HSE06@PBE predicts that the (112̄0) surface plane of ordered In₀.₅Ga₀.₂₅Al₀.₂₅P (space group P3m1, #156) (10.1 Å film) has a theoretical band gap of 2.17 eV. Experimentally, bulk In0.5Ga0.25Al0.25P (alloy, F-43m) has a band gap of 2.25 eV (disordered alloy, at direct-indirect crossover composition).
PBE+D3(BJ) gives ordered Cs₀.₂₅K₀.₇₅ (space group P4/mmm, #123) a theoretical band gap of 0.00 eV.
LDA predicts that the (001) surface plane of HfTa₂Si₆ (space group C222, #21) (13.3 Å film) has a theoretical band gap of 0.00 eV.
r²SCAN predicts that Sn₉Pb₃O₁₆ (space group C222, #21) has a theoretical band gap of 0.51 eV.
r²SCAN predicts that a (010) film of ZrO2 (about 10 Å thick, with S for the outermost O) has a theoretical band gap of 2.57 eV.
PBE gives Hf₂AsO₂Cl (space group P2₁, #4) a theoretical band gap of 1.12 eV.
HSE06 predicts that ordered CuAl₀.₅In₀.₅Se₂ (space group I4̄, #82) has a theoretical band gap of 1.31 eV.
LDA gives a two-dimensional (2D) nanosheet of orthorhombic molybdic oxide (2 layers) a theoretical band gap of 1.60 eV. In the lab, bulk MoO3 (orthorhombic layered, Pnma) shows a band gap of 3.0 eV.
PBE predicts that the (0001) surface plane of C40 tantalum digermanide (11.2 Å film) has a theoretical band gap of 0.00 eV. As measured, bulk TaGe2 (C40, P6222) has a band gap of 0 eV (a metal, no gap).
HSE06 gives CsRbSnBr₆ (space group F4̄3m, #216) a theoretical band gap of 2.46 eV.
HSE06@PBE predicts that a two-dimensional (2D) nanosheet of MoSTe (space group Cm, #8) (2 layers) has a theoretical band gap of 1.40 eV.
HSE06@PBE gives the (101̄0) surface plane of B4 zinc monoxide (8.4 Å film) a theoretical band gap of 2.68 eV. Measurements on bulk ZnO (P63mc) find a band gap of 3.4 eV (298 K).